Simulation summary

Formula; Symmetry; System; Theory; Remark; Result; expt.
C8H5ClN4; P-1, No. 2; at 1.5 GPa; HSE06+D3(BJ); -; "calculated smallest direct gap 3.806 eV; hole mass (harmonic mean over directions) 1.419 m_e"; -
La2CaSiO6; R-3, No. 148; -; HSE06 hybrid DFT; -; "elastic constant C33 270.3 GPa; elastic constant C44 52.70 GPa; Poisson's ratio (Hill average) 0.329; longitudinal speed of sound in a polycrystal 6.269 km/s; transverse speed of sound in a polycrystal 3.163 km/s; elastic Debye temperature 456.9 K"; -
delta-TiH2; Fm-3m; +2% uniaxial strain along [110], other dimensions held; DFT-LDA; -; lowest optical phonon at the zone centre (negative if imaginary) 1115 cm⁻¹; -
Ge5Si4C; Imm2, No. 44; -; MACE-MPA-0 (machine-learned potential); -; volume 19.5 Å³/atom; -
Ni3Pd3Fe2; Pmmm, No. 47; -; r2SCAN meta-GGA; -; "longitudinal speed of sound in a polycrystal 5.531 km/s; transverse speed of sound in a polycrystal 2.880 km/s; elastic Debye temperature 411.3 K"; -
Cu4CdMg2O7; R3m, No. 160; -; PBEsol+DMFT; -; calculated band gap 1.77 eV; -
C7H12Cl6N6O6; C2; at 3 GPa; r2SCAN0; -; calculated band gap 6.20 eV; -
BaZrPb2O6; P4mm; -; optPBE-vdW; doubtful; hole mass (harmonic mean over directions) 1.923 m_e; -
LaSrN; P4/nmm, No. 129; -; r2SCAN meta-GGA; -; volume 30.7 Å³/atom; -
GaMn4C2As; P-6m2, No. 187; -; MACE-MPA-0 (machine-learned potential); -; "elastic constant C44 40.84 GPa; Poisson's ratio (Hill average) 0.209; longitudinal speed of sound in a polycrystal 4.516 km/s; transverse speed of sound in a polycrystal 2.739 km/s; elastic Debye temperature 405.2 K"; -
O; P41212, No. 92; at 2 GPa; rVV10; doubtful; hole mass (harmonic mean over directions) 3.166 m_e; -
V2Pt2S6TeSe; Cm; on the lattice of Nb2Pt2S6TeSe; DFT (PBEsol); -; "density of states within about 0.4 eV of the Fermi level 0.384 states/eV per atom; spin polarisation near the Fermi level 37.55 %; largest spin moment on one atom 0.961 μB"; -
Mo2Ti2CN; Imm2, No. 44; (100) in-plane biaxial strain of -1.5%; r2SCAN meta-GGA; -; volume 12.4 Å³/atom; -
GeSi13; Cm; -; DFT-LDA; -; calculated band gap 0.51 eV; -
SiNH6F; R3m, No. 160; -; r2SCAN+D3(BJ); -; median energy of the optical transitions 10.84 eV; -
Fe3Ti13; Amm2, No. 38; -; DFT (PBEsol); doubtful: the cells may differ in a second way, such as a distortion that only some of them made, so their differences needn't come from the stated change; energy of formation -0.09 eV/atom; -
RhCoAs2; Pmc21, No. 26; -; HSE06 hybrid DFT; -; "density of states within about 0.2 eV of the Fermi level 0.267 states/eV per atom; energy relative to the P21/m structure -6.71 meV/atom"; -
AuAgCs2Cl6; I4/mmm, No. 139; under uniaxial strain of +1.6% in the [001] direction; B3LYP; -; calculated smallest direct gap 1.611 eV; -
PtCo2Fe3Mn2; C2/m, No. 12; -; DFT (PBEsol); -; energy of formation 0.02 eV/atom; -
W2B; I4/mcm, No. 140; -; r2SCAN meta-GGA; -; volume 12.3 Å³/atom; volume 12.26 Å³/atom (diffraction)
InScS2; P63/mmc, No. 194; (10-10) in-plane biaxial strain of -1%; PET-OMAD-S (machine-learned potential); -; "energy relative to the unstrained cell 1.553 meV/atom; mean in-plane stress, positive in tension -1.163 GPa"; -
Sb2NaTe4; P3m1, No. 156; -; rev-vdW-DF2; -; density of states within about 0.2 eV of the Fermi level 0.458 states/eV per atom; -
Al2PtRu; Fmm2, No. 42; -; DFT (PBEsol); -; volume 13.5 Å³/atom; -
BiLuLa3Sb3; Amm2, No. 38; (001) in-plane biaxial strain of -0.75%; HSE06 hybrid DFT; -; calculated band gap 0.00 eV; -
CsPo; Pbam, No. 55; (001) in-plane biaxial strain of +3%; HSE06 hybrid DFT; -; calculated band gap 1.21 eV; -
CrC; Fm-3m; -3% biaxial strain in the (001) plane; DFT (PBEsol); -; net moment 0.00 μB/atom; -
ordered Ba0.5Sr0.5ScF5; C2, No. 5; -; HSE06 hybrid DFT; doubtful; mean electron mass 5.92 m_e; -
AgRbSiCl6; P312, No. 149; -; TASK; -; median energy of the optical transitions 11.81 eV; -
RhPtCa2Si2; P21/m, No. 11; (001) in-plane biaxial strain of +1.5%; DFT-LDA; -; density of states within about 0.4 eV of the Fermi level 0.580 states/eV per atom; -
PF3; Ama2, No. 40; +1.5% biaxial strain parallel to (100), zero out-of-plane strain; HSE06+D3; -; "calculated smallest direct gap 7.525 eV; hole mass (harmonic mean over directions) 4.809 m_e; energy relative to the unstrained cell -0.621 meV/atom; mean in-plane stress, positive in tension 0.216 GPa"; -
CdSn3S4; Pm-3m, No. 221; lattice parameters set to Sn3ZnS4 values; LDA+SOC; -; density of states within about 0.2 eV of the Fermi level 0.169 states/eV per atom; -
CO2; Pbcn, No. 60; at 2 GPa; SevenNet-0+D3(BJ) (machine-learned potential); -; volume 12.9 Å³/atom; CO2 (Pa-3) at ambient pressure: volume 14.82 Å³/atom (150 K, diffraction)